Simulation summary

crystal  space group  system  theory  remark  result  observed
Hf-Ta-Mo compound HfTa₆Mo₂  C2/m  (100) facet, 9.8 Å thick  r²SCAN+SOC  -  work function 3.9 eV  -
Pd-Pt-Cu-Al compound PdPtCuAl  Fmmm  -  mBEEF  -  formation energy -0.8 eV per atom  -
Ca2La2Ag8Si7Ge  Cm  middle pair  HSE  -  density of states within about 0.4 eV of the Fermi level 0.228 states/eV per atom  -
mercury zinc selenide (Hg₂Zn₃Se₅)  Cm  Ga substituting for Zn (GaZn) (site 1 of 3), site fraction 1/9  r²SCAN  doubtful  substitution energy 1.1 eV  -
Al₂SeSi (110)  I4̄2d  8.0 Å thick  r²SCAN  -  surface energy 0.8 J/m²  -
GePtS₂Se  C2/m  P substituting for S (PS) (2-fold site), 8.33% P doping  GGA-PBEsol  -  net spin moment of the cell 0.977 μB; largest spin moment on one atom 0.706 μB  -
TiPt5Au3  Imm2  -  r²SCAN  -  mean distance from Au to its 12 nearest neighbours 2.830 Å  -
MgZr9In2  P4/mmm  Al substituting for Mg, 1 in 4  PET-OMat-S (machine-learned potential)  -  substitution energy -1.3 eV  -
vanadium titanium oxide (V₂Ti₂O₇)  P1̄  (010) facet, 5.0 Å thick  r²SCAN+rVV10  -  electron affinity 4.1 eV  -
potassium zinc phosphide (KZnP)  -  (112̄0)-oriented film, t ≈ 8 Å, outermost K atoms replaced with Cs  HSE  -  computed smallest direct gap 1.962 eV  -
cobalt aluminum germanide (CoAlGe)  P4/nmm  (100) facet, 9.7 Å thick  GGA-PBEsol  -  surface energy 1.6 J/m²  -
zirconium tin selenide (ZrSn₂Se₆)  R3̄  free-standing 2D crystal, layer count 1  HSE06+D3  -  computed band gap 1.1 eV  -
indium bismuth selenide (InBiSe₂)  R3m  (112̄0) facet, 8.4 Å thick  PET-OMat-S (machine-learned potential)  -  surface energy 0.2 J/m²  -
magnesium cadmium telluride (MgCd₃Te₄)  Pm3̄m  -  HISS  -  computed band gap 0.0 eV  -
hafnium selenide (Hf₂Se)  P6₃/mmc  -  GGA-PBEsol  -  computed band gap 0.0 eV  -
BaCuSnSb  P21/m  neutral Ba vacancy, 32-atom cell, from the pure elements  HSE  doubtful: it includes the strain energy of another functional's geometry  formation energy 3.5 eV  -
Hf₂Se₃Te₃Ti  P3m1  neutral Se vacancy (VSe) (site 3 of 3), 36-atom supercell, referenced to the pure elements  PET-OMat-S (machine-learned potential)  doubtful: it includes the strain energy of another functional's geometry  formation energy 3.5 eV  -
Ag-Zn compound AgZn₄  Immm  -  PET-MAD-S 1.6 (machine-learned potential)  -  formation energy 0.0 eV per atom  -
CdHgSe₇TeZn₆  Cm  -  r²SCAN  -  volume 25 Å³ per atom  -
Fe-Pt-Ni compound Fe₂Pt₄Ni₃  C2/m  (110) facet, 10.2 Å thick  r²SCAN  -  density of states within about 0.2 eV of the Fermi level 0.738 states/eV per atom; spin polarisation near the Fermi level -61.37 %; largest spin moment on one atom 3.444 μB  -
hafnium titanium germanide (HfTi₃Ge₂)  Fmm2  -  GGA-PBEsol  doubtful: it relaxed to a cell whose proportions differ from the given one's by over 8%  bulk modulus 137 GPa  -
MgHf4InN2  P-6m2  -  MS1  -  density of states within about 0.4 eV of the Fermi level 0.406 states/eV per atom  -
Fe-Co-Ni compound Fe₂CoNi₄  I4/mmm  (110) facet, 8.7 Å thick  BEEF-vdW  doubtful: it includes the strain energy of another functional's geometry  surface energy 2.3 J/m²  -
CsScS2  R-3m  neutral S vacancy, 28-atom cell, from the pure elements  PET-OMat-S (machine-learned potential)  -  formation energy 3.9 eV  -
Ge₃SSn₂Te₄  Cm  -  DFT-LDA  -  computed widest gap near the Fermi level 0.409 eV; computed gap between filled and empty levels 0.409 eV  -
Ag₂Cs₂S₃SeZr  P1  neutral Ag vacancy (VAg) (site 1 of 2), 36-atom supercell, referenced to the pure elements  HSE  doubtful: it includes the strain energy of another functional's geometry  formation energy 1.9 eV  -
Heusler Ag₂CeIn  -  -  r²SCAN  -  density of states within about 0.4 eV of the Fermi level 0.683 states/eV per atom; spin polarisation near the Fermi level 41.77 %; largest spin moment on one atom 0.933 μB  ordered moment 0.95 μB (L21 Heusler, for Ce, 2 K, neutron diffraction)
Fe-Ir-Zn-Ga compound FeIr₄ZnGa₂  P4/mmm  Ge substituting for Ga (GeGa) (site 1 of 2), site fraction 1/8  PBEsol+DMFT  -  largest lasting moment of a d shell in the paramagnet 2.885 μB; largest instantaneous moment of a d shell 3.029 μB  -
LaCo4Ga  P-6m2  -  GGA-PBEsol  -  density of states within about 0.4 eV of the Fermi level 1.194 states/eV per atom; spin polarisation near the Fermi level -55.50 %; largest spin moment on one atom 1.401 μB  LaCo4Ga (alloy, P6/mmm): ordered moment 0.6 μB (for Co, 293 K, neutron powder diffraction)
Hf-Ni-Cu-Ga compound Hf₂NiCu₃Ga₂  P3m1  (112̄0) facet, 4.1 Å thick  HSEsol  -  computed band gap 0.0 eV  -
SSe₄Sn₅ (110)  C2/m  7.9 Å thick  r²SCAN  -  mean distance to the nearest neighbour 2.705 Å; distance between the film's outermost nuclei 6.965 Å; shortest distance between two atoms 2.647 Å  -
AuCsH₃N  C2/c  Rb substituting for Cs (RbCs), site fraction 1/8  r²SCAN  -  computed widest gap near the Fermi level 0.960 eV; computed gap between filled and empty levels 0.960 eV  -